DFT results

compound & symmetry & theory & volume per atom [Å³/atom] & measured \\
\hline
Lu$_2$Co$_{15}$Cd$_2$ & R$\bar{3}$m & r²SCAN & 13.2 & - \\
Y$_2$GeS$_4$ & Fd$\bar{3}$m & r²SCAN & 25.7 & - \\
Li$_2$MnSe$_2$ & P$\bar{4}$2m & r²SCAN+rVV10 & 20.5 & - \\
ordered Mg$_{0.4}$Cd$_{0.6}$S & R3m & r²SCAN+rVV10 & 24.0 & - \\
SrPt$_2$Al$_3$ & P6/mmm & r²SCAN & 18.8 & - \\
Mn$_5$O$_6$ & C2 & r²SCAN & 11.8 & - \\
XeF2 & I4/mmm & r²SCAN+D4 & 21.0 & - \\
LaOsSi$_3$ & I4mm & GGA-PBE & 18.5 & - \\
K$_2$MoCl$_6$ & I4/m & r²SCAN+U+rVV10 & 25.9 & K2MoCl6 (Fm-3m): volume = 26.55 Å³/atom (diffraction) \\
Tl$_2$Pb$_3$Se$_4$ & P$\bar{3}$m1 & r²SCAN+rVV10 & 29.7 & - \\
Be$_3$As$_2$ & P$\bar{4}$m2 & GGA-PBE & 14.8 & - \\
SrAu$_4$Ga$_4$ & P4/nbm & r²SCAN & 21.1 & - \\
LiNiAsO$_4$ & Imma & r²SCAN & 9.6 & - \\
Rb$_2$Ni$_3$Se$_4$ & Fmmm & r²SCAN+rVV10 & 24.0 & - \\
Sr$_2$Cu$_2$O$_5$ & P4/mmm & r²SCAN & 12.4 & - \\
Cs$_2$PdBr$_4$ & P4/mmm & r²SCAN+rVV10 & 40.7 & - \\
MoBr$_3$ & P6$_3$/mcm & r²SCAN+U & 32.7 & MoBr3 (Pmmn): volume = 28.70 Å³/atom (298 K, diffraction) \\
ZrBeSi & P$\bar{6}$m2 & GGA-PBE & 14.6 & - \\
Be$_3$N$_2$ & P6$_3$/mmc & r²SCAN+rVV10 & 6.8 & Be3N2 (Ia-3): volume = 6.75 Å³/atom (diffraction) \\
Li$_4$BaP$_2$ & R$\bar{3}$m & r²SCAN & 19.2 & - \\
TlPdBr$_3$ & R$\bar{3}$c & r²SCAN+rVV10 & 27.1 & - \\
Zn$_3$Al$_2$S$_6$ & R3 & r²SCANh & 20.7 & - \\
Na2In2GeS6 & Fdd2 & r²SCAN+rVV10 & 25.3 & Na2In2GeS6 (Cc): volume = 25.07 Å³/atom (293 K, diffraction) \\
NiAlSi & F$\bar{4}$3m & r²SCAN & 13.7 & - \\